compound, space group, case, functional, remark, result, lab value
orthorhombic zinc gallium aluminum oxide (ZnGaAlO₄), Imma, "+2.4% equibiaxial strain in (001), other strain components zero", SevenNet-l3i5 (machine-learned potential), -, energy relative to the unstrained structure 13.62 meV per atom; mean in-plane normal stress in the tension-positive convention 8.398 GPa, -
NbReS3Se, -, sheet, DFT (PBE), doubtful, ionization potential (IP) 5.74 eV, -
tetragonal barium titanium tin oxide (Ba₂TiSnO₆), P4/mmm, under biaxial strain of -2.25% in the (110) plane, DFT (PBEsol), -, mean in-plane normal stress in the tension-positive convention -8.565 GPa, -
cubic MgLaHg₂ intermetallic, Fm3̄m, "uniaxial ε_[110] = +2%, ε⊥ = 0", DFT (PBEsol), -, density of electronic states g(E) within roughly 0.2 eV on either side of the Fermi level 0.509 states/eV per atom; mean Fermi velocity ⟨vF⟩ 7.061 10⁵ m/s, -
trigonal titanium molybdenum carbide (TiMoC), P3m1, under biaxial strain of +2.4% in the (101̄0) plane, DFT (PBE), "doubtful: the cells may differ in a second way, such as a distortion that only some of them made, so their differences needn't come from the stated change", density of electronic states g(E) within roughly 0.2 eV on either side of the Fermi level 0.498 states/eV per atom; mean Fermi velocity ⟨vF⟩ 2.720 10⁵ m/s; energy relative to the unstrained structure 9.995 meV per atom; mean in-plane normal stress in the tension-positive convention 7.336 GPa, -
CdHgS2, P3m1, -1% uniaxial strain along [0001], DFT (PBEsol), -, a-axis lattice constant 4.163 Å; cell length c 6.683 Å; density 6.242 g cm⁻³; mean nearest-neighbor separation 2.532 Å; minimum first-shell distance around Hg 2.541 Å; first-shell Hg bond distance (max.) 2.550 Å, -
rhombohedral chromium trichloride, -, -1.5% uniaxial strain parallel to [112̄0], rVV10, -, magnetic moment per atom 0.75 μ_B/atom, "unstrained CrCl3 (rhombohedral low-temperature phase, R-3): saturation moment per atom 0.75 μB (in a saturating field, 2 K, magnetization)"
trigonal gallium aluminum phosphide (GaAl₂P₃), P3m1, -, GFN1-xTB (tight binding), -, elastic constant C44 32.64 GPa; Hill-averaged Poisson ratio 0.267; empirically predicted hardness HV 5.571 GPa; polycrystalline P-wave velocity 6.487 km/s; shear sound speed (polycrystalline) 3.660 km/s; Debye temperature from elastic wave velocities 434.1 K, -
monoclinic ScLuSi₂O₇, C2, -, DFT (PBE), -, electron effective mass 2.34 mₑ, -
Ti3V3Al2C4, P3m1, -, MACE-MPA-0 (machine-learned potential), -, elastic constant C44 133.2 GPa; Hill-averaged Poisson ratio 0.236; polycrystalline P-wave velocity 8.861 km/s; shear sound speed (polycrystalline) 5.208 km/s; Debye temperature from elastic wave velocities 756.2 K, -
monoclinic tantalum niobium nitride (TaNb₂N₃), C2/m, P = 15 GPa, DFT (r2SCAN), -, density of electronic states g(E) within roughly 0.4 eV on either side of the Fermi level 0.360 states/eV per atom, -
tetragonal HfNbCr₂Mo₄ intermetallic, P4/mmm, -, SevenNet-0 (machine-learned potential), -, atomic volume 15.9 Å^3/atom, -
CaNiBO4, Ccc2, -, PBE+U, -, largest atomic spin magnetic moment 2.060 μB, -
In4PAs3, Pmm2, +3.6% biaxial strain in the (001) plane, LAK, -, calculated Eg 0.15 eV, -
tetragonal barium monoxide, P4/nmm, -, PBE+D3(BJ), -, atomic volume 20.7 Å^3/atom, -
monoclinic CoPd intermetallic, C2/m, "+1% equibiaxial strain in (100), other strain components zero", DFT (PBE), -, magnetic moment per atom 1.11 μ_B/atom, "unstrained CoPd (alloy, Fm-3m): saturation moment per atom 1.165 μB (magnetic induction)"
tetragonal ReMnAl₂Pb₂ intermetallic, P4̄m2, with the lattice vectors of ReMnAl₂Sn₂, DFT (PBEsol), -, calculated Eg 0.00 eV, -
monoclinic ordered PbSn₂S₁.₅Se₁.₅, P2/m, "+1.6% equibiaxial strain in (001), other strain components zero", MACE-MPA-0 (machine-learned potential), -, energy relative to the unstrained structure 4.575 meV per atom; mean in-plane normal stress in the tension-positive convention 1.625 GPa, -
chromium oxybromide, -, two-dimensional crystal, DFT (r2SCAN), -, electron affinity χ 4.62 eV, -
monoclinic SnSSe, P2₁/m, under biaxial strain of +0.8% in the (100) plane, PBE+D3(BJ), -, a-axis lattice constant 5.866 Å; lattice parameter b 3.788 Å; cell length c 6.544 Å; density 5.247 g cm⁻³; mean nearest-neighbor separation 2.640 Å; minimum first-shell distance around Sn 2.598 Å, -
TiPtSi2, Pmn21, +1.5% biaxial strain in the (001) plane, DFT (PBE), -, atomic volume 14.9 Å^3/atom, -
hexagonal Ga₃PAs₂, P6₃mc, under biaxial strain of -0.8% in the (101̄0) plane, HSE06@PBE, -, calculated minimum vertical band gap 1.450 eV, -
hexagonal Mo₃W₂NbS₆Se₆, P6̄2m, -3% uniaxial strain parallel to [0001], rev-vdW-DF2, -, energy relative to the unstrained structure 3.755 meV per atom; uniaxial normal stress (compression negative) -2.109 GPa, -
rhombohedral alane, R3̄c, -, PW91, without LO-TO splitting, highest Γ-point phonon frequency 2000 cm⁻¹, -